ensemble Monte Carlo (on r²SCAN's valleys corrected by HSE06) predicts that Ga2ZnGeN4 in Pmn21, No. 31 (bands: hse06, direction: fastest, kelvin: 300, field: 100, length: 50) has a mean velocity of electrons over their first 50 nm at 100 kV/cm of 2.25 10⁷ cm/s and an electron mobility along the field by Monte Carlo of 1600 cm²/(V s).

HSE06 predicts that Zn2Rb2O3 in C2/m, No. 12 has a calculated least direct gap of 3.07 eV.

r²SCAN+rVV10 predicts that NbTiBiO6 in P1, No. 1 has a formation energy of -2.68 eV/atom.

HSE06 gives ordered ZnSe0.8S0.2 in R3m, No. 160 a calculated least direct gap of 2.37 eV, a density of 4.97 g/cm³ and an energy above competing phases of 8 meV/atom. In the lab, ZnSe0.8S0.2 (P63mc) shows a band gap of 2.84 eV (nanostructure, UV-vis absorption edge).